DFT results

1. rhombohedral Cr2S3: r²SCAN (remark: without LO-TO splitting) highest phonon wavenumber at q = 0 (without LO–TO splitting) 364 cm⁻¹ [experiment: highest zone-centre phonon = 363.5 cm⁻¹ (powder, Raman)]
2. RuAl2 (space group Fddd), -1% uniaxial strain along [100]: r²SCAN (remark: without LO-TO splitting) highest phonon wavenumber at q = 0 (without LO–TO splitting) 482 cm⁻¹